According to DFT (r2SCAN), cubic SbTeTl2 (Fm-3m) has a calculated VBM–CBM gap of 0.00 eV.
At the r2SCAN's bands fitted to HSE06's (with spin-orbit coupling) level, PbZnTe2 (R3m) (temperature: 600, bands: hse06, carriers: holes, doping: 19) shows an energy gap Eg of the band structure used, at the HSE06+SOC level of 0.98 eV.
At the r2SCANh, of the electrons alone, at long wavelengths level, monoclinic O6TaTiY (Cm) shows a Δn of 0.148 and a refractive index (RI) of 2.036.
At the DFT (r2SCAN) level, BaLa4Ti4O15 (P3c1) shows a compression modulus of 152 GPa.
At the DFT (r2SCAN) level, ScTaN2 (P63/mmc) shows a mass per unit volume of 9.81 g/cm³, an energy relative to the most stable decomposition products of -76 meV per atom and a total density of states (TDOS) at EF of 0.01 per eV per atom.
At the hybrid DFT (HSE06) level, Tl2Ca2O5 (Cmc21) shows a calculated smallest direct gap of 2.32 eV.
Experimentally, HfTiO4 (orthorhombic alpha-PbO2 type, disordered, Pbcn) has a formation enthalpy of -2034 kJ/mol (powder, 298 K, oxide-melt solution calorimetry with tabulated oxide enthalpies). According to DFT (r2SCAN), HfTiO4 (Pca21) has a formation enthalpy of -3.55 eV per atom.
According to r2SCAN+U, a (30-32)-oriented surface of trigonal AlF6LiMn (P321) has a surface energy γ of 0.74 J/m2.
At the DFT (r2SCAN) level, CsCl-type MgRh (Pm-3m) shows a room-temperature resistivity of 4.4 μΩ-cm.
At the DFT (r2SCAN) level, cubic Cu3La3Sb4 (I-43d) shows a mass per unit volume of 7.52 g/cm³, an energy relative to the most stable decomposition products of -6 meV per atom and an E_coh of 4.31 eV per atom.
According to DFT (PBEsol), LiSc3O3N (Pm-3m) has a shear elastic modulus of 138 GPa and a modulus of elasticity in tension of 334 GPa.
According to the Boltzmann equation for a metal (r2SCAN, scaled by Ziman's formula, with PBEsol's spin-orbit correction), Pt3TeSe2 (P-3m1) (spin-orbit: if heavy) has a phonon-limited resistivity at 77 K from the Ziman formula (r2SCAN, including any spin-orbit correction) of 4.45 μΩ-cm.
At the BEEF-vdW against the same mixture relaxed again level, hexagonal Ba3HfS9Ta2 (P6_3/mmc) (compare: mixture) shows an E(compound) − E(competing-phase mixture) in BEEF-vdW of 43 meV per atom.
According to DFT (r2SCAN), CoRu3Sb9Te3 (R3) has a lattice thermal conductivity along the most conductive direction at 300 K (BTE, r2SCAN) of 10.83 W m⁻¹ K⁻¹ and a proportion of κ_lat remaining with grain-boundary scattering in 50 nm grains at 300 K (r²SCAN meta-GGA) of 29 %.
At the r2SCAN+U level, Ba2NiO3 (Immm) shows a formation enthalpy of -2.26 eV per atom.
According to DFT (r2SCAN), orthorhombic ordered Cd0.5Zn0.5O (Pmc2_1) (temperature: 300) has a lattice thermal conductivity along the most conductive direction at 300 K (BTE, r2SCAN) of 13.28 W m⁻¹ K⁻¹, an isotopically pure average lattice thermal conductivity at 300 K (r2SCAN, BTE) of 11.66 W m⁻¹ K⁻¹, a four-phonon (4ph) share of scattering among the phonons responsible for heat transport at 300 K from the Peierls–Boltzmann equation in r2SCAN of 13.9 %, a mean free path above which phonons carry half of the heat at 300 K (Boltzmann transport, r²SCAN) of 27.9 nm, a lattice contribution to the thermal conductivity along a at 300 K (Boltzmann transport, r2SCAN functional) of 13.28 W m⁻¹ K⁻¹ and a BTE-calculated b-direction phonon thermal conductivity κph at 300 K in r2SCAN of 8.50 W m⁻¹ K⁻¹.
At the hybrid DFT (HSE06) level, CuTaO3 (R-3c) (temperature: 300) shows a largest eigenvalue of the κl tensor at 300 K (HSE06 + BTE) of 6.19 W m⁻¹ K⁻¹, an average lattice thermal conductivity without isotope scattering at 300 K from the Boltzmann transport equation using HSE06 of 5.50 W m⁻¹ K⁻¹, a four-phonon scattering fraction for heat-carrying phonons at 300 K (BTE, HSE06) of 18.6 %, a cutoff MFP giving half of the total lattice thermal conductivity at 300 K by the BTE with the HSE06 hybrid functional of 10.3 nm, a phonon thermal conductivity along a at 300 K from the BTE with HSE06 force constants of 5.13 W m⁻¹ K⁻¹ and a lattice thermal conductivity along the b axis at 300 K from the Boltzmann transport equation with HSE06 of 5.13 W m⁻¹ K⁻¹.
At the hybrid DFT (HSE06) level, cubic C2Ca (Pa-3) shows a calculated VBM–CBM gap of 4.60 eV.
At the DFT (r2SCAN) level, the (103) surface of Mn3GeAs4 (I-42m) (remark: perhaps lowered by a distortion) shows a surface energy γ of 0.70 J/m2.
According to r2SCAN+rVV10, a (11-1)-oriented surface of monoclinic BiSe3Te (P2_1/m) (remark: perhaps lowered by a distortion) has a surface energy γ of 0.20 J/m2.
At the the Boltzmann equation for a metal (r2SCAN, scaled by Ziman's formula, with PBEsol's spin-orbit correction) level, rhombohedral Ca2Lu3N4 (R-3m) (spin-orbit: if heavy) shows a phonon-limited resistivity at 77 K from the Ziman formula (r2SCAN, including any spin-orbit correction) of 0.67 μΩ-cm.
At the DFT (r2SCAN) level, trigonal ordered AgIn0.5Al0.5O2 (P-3m1) shows a calculated VBM–CBM gap of 1.15 eV.
In the lab, GeSe (Pnma) shows a formation enthalpy of -50.3 kJ/mol (298.15 K). According to r2SCAN+rVV10, rhombohedral GeSe (R-3m) has a formation enthalpy of -0.24 eV per atom.
According to Boltzmann equation in r2SCAN+rVV10, GeOsS (Pmn21) (temperature: 300, grain: 20) has a directionally averaged lattice thermal conductivity κL at 300 K from the r2SCAN phonon BTE of 27.75 W m⁻¹ K⁻¹, a 300 K lattice thermal conductivity (LTC) in the lowest-κ direction from r2SCAN Boltzmann transport calculations of 26.79 W m⁻¹ K⁻¹, a ratio of maximum to minimum directional lattice thermal conductivity at 300 K from the Boltzmann transport equation with the r2SCAN functional of 1.10, a mean relative spectral width of the phonon modes at 300 K from Boltzmann transport theory at the r²SCAN level of 0.44 %, a fraction of the phonon thermal conductivity carried by interband tunneling at 300 K (r2SCAN BTE) of 0.18 % and a direction-averaged lattice thermal conductivity κL for 20 nm grains at 300 K from dispersion-corrected r2SCAN of 6.51 W m⁻¹ K⁻¹.